We ran HISS+SOC on MoCu2 (space group I4/mmm) (on the lattice of NbCu2) and found that its calculated energy gap is 0.0 eV.
We ran HSE06 on RbScS$_2$ (space group P-3m1) and found that its calculated energy gap is 2.9 eV.
When Hg$_3$Be$_3$Se$_4$Te$_2$ (space group P3m1) is calculated with r2SCANh, the calculated energy gap is 0.4 eV.
As measured, SbF3 (Ama2) at ambient pressure has an optical gap of 4.3 eV (UV-vis-NIR absorption edge). When SbF3 (space group Ama2) (at 2 GPa) is calculated with HSE06+D3, the calculated energy gap is 5.7 eV.
As measured, unstrained ZrS (NaCl type, Fm-3m) has a band gap of 0 eV (a metal, no gap). When WC-type zirconium monosulfide (space group P-6m2) (+1% (10-10) biaxial strain) is calculated with LDA, the calculated energy gap is 0.0 eV.
We ran PBEsol on CuInGeS$_4$ (space group I-4) (at the lattice parameters of CuInSiS$_4$) and found that its calculated energy gap is 1.3 eV.
Measurements on ZnTe (P63mc) find a band gap of 2.3 eV (nanostructure, micro-photoluminescence of single nanowires at room temperature). We ran MN15-L on wurtzite ZnTe (space group P63mc) and found that its calculated energy gap is 2.0 eV.
When ordered LaTa$_{0.5}$Nb$_{1.5}$Ir$_2$ (space group C222) is calculated with HSEsol+SOC, the calculated energy gap is 0.0 eV.